Within r2SCAN, Pd5Pb3 intermetallic (#59) is found to have a shear modulus of 25 GPa and a Young's modulus of 71 GPa. Within r2SCAN, Ac2NTe(102) (#129) is found to have a work function of 2.6 eV. In the lab, Sb2Se3 (orthorhombic, Pnma) shows a formation enthalpy of -127 kJ/mol. Within r2SCAN+rVV10, Sb2Se3 (#14) is found to have a formation energy of -0.3 eV per atom. Within r2SCAN, titanium mercury nitride (Ti6Hg7N3) (#166) is found to have a formation energy of -0.8 eV per atom. Within r2SCAN, the (001) surface of WRu2Ir (Pmm2) is found to have a surface energy of 3.0 J/m². Within r2SCAN, AgAsS (Pnma) is found to have a volume of 23 Å³ per atom. Ca3Al2Hf2SiO12 (#98) was studied in HSE06, where its calculated least direct gap equals 6.48 eV. In the lab, Fe3Al2Si3O12 (Ia-3d) shows a volume of 9.54 Å³/atom (100 K, diffraction). almandine (Fe3Al2Si3O12) was studied in HSE06, where its volume equals 10 Å³ per atom. Within HSE06, Cu2CdGeTe2S2 (C2) is found to have a calculated band gap of 1.1 eV. Within r2SCAN+rVV10, HgSb2F12 (#148) is found to have a formation energy of -2.3 eV per atom. CoNi2B3 (Cmcm) was studied in r2SCAN, where its formation energy equals -0.3 eV per atom. Within r2SCAN+rVV10, Y3AsTe3 (#214) is found to have a shear modulus of 32 GPa and a Young's modulus of 78 GPa. Within r2SCAN, Li31MnO8SCl15 (#99) is found to have a formation energy of -2.0 eV per atom. Within r2SCAN, LiPr2Ni2 intermetallic (#127) is found to have an energy above competing phases of 43 meV/atom and a states at Fermi level of 0.74 per eV per atom. SnTeO4F2 (P-421m) was studied in HSEsol, where its net magnetic moment equals 0.0 μB per atom. Ge28Sb3(01-12) (#160) was studied in r2SCAN+rVV10, where its surface energy equals 1.1 J/m². Within evGW0 from r2SCAN, calcium tin telluride (CaSnTe2) (#123) is found to have a least direct gap by evGW0 of 0.63 eV. Within HSE06, LiCuZnAl2S5 (#20) is found to have a volume of 19 Å³ per atom. Within r2SCAN+rVV10, barium strontium oxide (BaSr4O5) (#166) is found to have a density of 5.37 g/cm³, an energy above competing phases of 28 meV/atom and a cohesive energy of 5.40 eV/atom. Ir3OsSb3Te2S3 (#4) was studied in r2SCAN+rVV10, where its formation energy equals -0.4 eV per atom. Within PBEsol, nickel tin carbide (Ni6Sn2C) (#225) is found to have a shear modulus of 58 GPa and a Young's modulus of 157 GPa. A (10-11) slab of palladium telluride (Pd7Te2) (#148) was studied in r2SCAN, where its adsorption energy of whole CH4 in r2SCAN equals -0.17 eV. H-type La2Si2O7 was studied in HSE06, where its calculated band gap equals 6.8 eV. ludwigite Cu2AlO2(BO3) was studied in HSE06, where its calculated band gap equals 3.9 eV. Within r2SCAN, Na2TiN2 (C2/c) is found to have a shear modulus of 36 GPa and a Young's modulus of 93 GPa. Within r2SCAN+U+rVV10, cesium yttrium titanium oxide (Cs2Y2Ti3O10) (#2) is found to have a density of 5.23 g/cm³ and an energy above competing phases of 9 meV/atom. Within r2SCAN+rVV10, the (041) surface of CsLaZnTe3 (Cmcm) is found to have a surface energy of 0.4 J/m². Within r2SCAN+U+rVV10, cobalt chromium chloride (CoCr3Cl12) (#12) is found to have a barrier to sliding of 0.99 meV/Å². kesterite Cu2ZnGeTe4 was studied in r2SCAN+rVV10, where its bulk modulus equals 57 GPa. Ag7CmTiV7O8F32 (#1) was studied in HSE06, where its calculated band gap equals 2.0 eV. B2TeF6 (#144) was studied in r2SCAN+rVV10, where its net magnetic moment equals 0.0 μB per atom. Within r2SCAN, CaB2O4(110) (#4) is found to have a surface energy of 1.0 J/m².